Calculated properties

- RuBiAs(010) (P21/c, #14), 12.9 Å film: DFT (PBEsol) surface formation energy 1.04 J/m2
- rutile GeO2 (P42/mnm), V substituting for Ge, 1 in 8: DFT (r2SCAN) calculated widest band gap in the vicinity of the Fermi level 1.230 eV, calculated HOMO-LUMO gap 1.230 eV; vs measured: undoped GeO2 (rutile, P42/mnm): band gap = 4.68 eV (10 K, optical absorption)
- Ba2IrAuGe(110) (P4/nmm, #129), 4.3 Å film: DFT (PBEsol) nearest-neighbor distance averaged over all atoms 2.781 Å, slab thickness between the outermost nuclei 3.399 Å, shortest interatomic distance 2.350 Å
- PbFCl-type NdSeF: PET-OMat-S (machine-learned potential) volume per atom 19.8 Å³/atom
- RbNiBr3(10-10) (P63/mmc, #194), 6.3 Å film: DFT (PBEsol) (remark: not the ground state) highest spin moment of any atom 1.372 μ_B
- HfWTi3C5 (R3m, #160), neutral Ti antisite on the Hf site, 40-atom cell, from the pure elements: TM (remark: doubtful: it includes the strain energy of another functional's geometry) E_form 0.17 eV
- ScZr4TiSi4 (P4/m, #83), Ni dopant on a Si site, 1 in 16: DFT (LDA) (remark: doubtful: it includes the strain energy of another functional's geometry) ΔE_sub 1.65 eV
- Hf2ZrW3C6 (C2/m, #12): DFT (r2SCAN) density of electronic states g(E) within roughly 0.4 eV on either side of the Fermi level 0.269 states/eV per atom
- La4Zn3Ga (R-3m), (11-20) surface, 5.2 Å film: DFT (PBEsol) density of electronic states g(E) within roughly 0.2 eV on either side of the Fermi level 1.437 states/eV per atom
- HfZr2 (P6/mmm), neutral Zr vacancy, 36-atom cell, Zr-rich: DFT (PBEsol) E_form 2.02 eV
- Ca2ScO3, (001) film, about 10 Å thick ({110} on the underlying cubic axes), with Mg for the outermost Ca: hybrid DFT (HSE06) work function φ 4.11 eV
- SrRhCoO6 (P312, #149), neutral native Rh interstitial, 27-atom cell, from the pure elements: DFT (r2SCAN) E_form -2.12 eV